DFT results

Task: estimate the DFT (LDA) result for L12 Pd3Sn ((111) in-plane biaxial strain of -1.5%).
Answer: calculated band gap 0.0 eV

Task: estimate the r²SCAN+rVV10 result for orthorhombic Li2HgGeS2Te2 in Fmm2.
Answer: calculated band gap 0.5 eV

Task: estimate the HSEsol result for rhombohedral CaSrNF in R3m.
Answer: calculated band gap 2.5 eV

Task: estimate the HISS result for monoclinic In2BNP2 in Cm (under uniaxial strain of -0.75% in the [001] direction).
Answer: calculated band gap 0.9 eV

Q: What does optB86b-vdW give for NiCuAl in Imm2?
A: The calculated band gap is 0.0 eV.

Task: estimate the DFT (LDA) result for tetragonal La2PSb in P4/mmm.
Answer: calculated band gap 0.0 eV

Q: What does DD-r²SCANH give for ZnO ((10-10) in-plane biaxial strain of -2.4%)?
A: The calculated band gap is 3.4 eV.
In experiments on unstrained ZnO (P63mc), the band gap is 3.37 eV (powder, 10 K, photoluminescence).

Q: What does PBE0 give for tetragonal ScGaAlN3 in I4mm (under uniaxial strain of -0.8% in the [001] direction)?
A: The calculated band gap is 2.7 eV.

Task: estimate the HSEsol result for rhombohedral CaAgTeCl in R-3m.
Answer: calculated band gap 2.5 eV

Q: What does GW (G0W0@r²SCAN) give for orthorhombic YAgTiS4 in Imma (at the lattice parameters of YAgHfS4)?
A: The calculated band gap is 1.2 eV.

Task: estimate the DFT (LDA) result for Y2PtCuAl4 in Amm2 (on the lattice of Sc2PtCuAl4).
Answer: calculated band gap 0.0 eV

Task: estimate the hybrid DFT (HSE06) result for hexagonal Y3CuSi2Al3 in P-62m.
Answer: calculated band gap 0.0 eV

Task: estimate the HSE12 result for t-Se (at a pressure of 6 GPa).
Answer: calculated band gap 1.0 eV
In experiments on Se (P3121) at ambient pressure, the band gap is 1.79 eV.

Q: What does DFT (LDA) give for romarchite (SnO) (under uniaxial strain of -3% in the [110] direction)?
A: The calculated band gap is 0.0 eV.
As measured, unstrained SnO (P4/nmm) has a band gap of 0.7 eV (indirect, approximate).

Q: What does DFT (r2SCAN) give for MgScGe2 in P4/mmm?
A: The calculated band gap is 0.0 eV.

Task: estimate the r²SCAN+rVV10 result for WTaTiC3 in P-6.
Answer: calculated band gap 0.0 eV

Q: What does OFR2 give for Cd5OTe4 in I-4m2?
A: The calculated band gap is 0.6 eV.

Task: estimate the GLLB-SC result for cubic perovskite KMgF3 (shear strain of +2.25% between the [001] and [110] directions).
Answer: calculated band gap 13.1 eV

Task: estimate the hybrid DFT (HSE06) result for rhombohedral Ga3AlP3Sb in R3m (at the lattice parameters of Ga3AlAs3Sb).
Answer: calculated band gap 0.4 eV

Task: estimate the r²SCAN+D4 result for CdTe (+4.5% strain along the [110] axis, no transverse cell relaxation).
Answer: calculated band gap 1.0 eV
In the lab, unstrained CdTe (F-43m) shows a band gap of 1.44 eV.

Q: What does WC give for rocksalt CdO (under uniaxial strain of -1.6% in the [001] direction)?
A: The calculated band gap is 0.0 eV.
Experiment gives unstrained CdO (rock-salt, Fm-3m) a band gap of 0.8 eV (298 K, indirect).

Q: What does r²SCAN+rVV10 give for tetragonal BiNbO4 in I41/a?
A: The calculated band gap is 3.2 eV.
Measurements on BiNbO4 (phase not stated) find a band gap of 2.6 eV.

Q: What does HSEsol give for trigonal Cd2Al2S2Se3 in P-3m1 (at the lattice parameters of Mg2Al2S2Se3)?
A: The calculated band gap is 1.3 eV.

Q: What does HSE12s give for A15 Ti3Ir?
A: The calculated band gap is 0.0 eV.
Measurements on Ti3Ir (Pm-3n) find a band gap of 0 eV (a metal, no gap).